Simulation summary

| Crystal | Space group | Case | Theory | Result | experiment |
|---|---|---|---|---|---|
| BGa3P4 | P-4m2 | - | HSE06 | calculated minimum direct band gap 1.452 eV | - |
| MoN2 | P6_3/mmc | uniaxial strain ε = -2.4% along [11-20] | DD-RSH-CAM | calculated minimum direct band gap 1.579 eV | - |
| Sc3InN4 | I4/mmm | +2% uniaxial strain along [001], other dimensions held | HSE06 | calculated minimum direct band gap 1.829 eV | - |
| ScAlN2 | P-4m2 | +2% biaxial strain in the (110) plane, other dimensions held | HSE06 | calculated minimum direct band gap 4.196 eV | - |
| Mg4S3Se2Zn | R3m | - | TM | calculated minimum direct band gap 2.434 eV | - |
| In3Al2P2Sb3 | R3m | +3% biaxial strain in the (0001) plane | PBEsol0 | calculated minimum direct band gap 0.953 eV; strain energy 19.55 meV atom⁻¹; average in-plane normal stress (+ tensile, − compressive) 3.564 GPa | - |
| wurtzite CdS | P63mc | - | B3PW91 | calculated minimum direct band gap 2.514 eV | band gap = 2.42 eV (hexagonal) |
| LiLaSn2O6 | R3 | - | N12 | calculated minimum direct band gap 2.645 eV | - |
| Sr2GeSe4 | Ama2 | -1.5% biaxial strain in the (001) plane | HSE06 | calculated minimum direct band gap 2.646 eV | unstrained Sr2GeSe4 (Ama2): band gap = 2.0 eV (optical) |
| AlBN2 | P-4m2 | +0.75% (110) biaxial strain | DD-r2SCANH | calculated minimum direct band gap 5.167 eV | - |
| HfSe6TiZr | P312 | pressurized to 0.5 GPa | HSE06+D3(BJ) | calculated minimum direct band gap 1.162 eV | - |
| AuGaS2 | P4_2/m | - | DD-RSH-CAM | calculated minimum direct band gap 5.248 eV | - |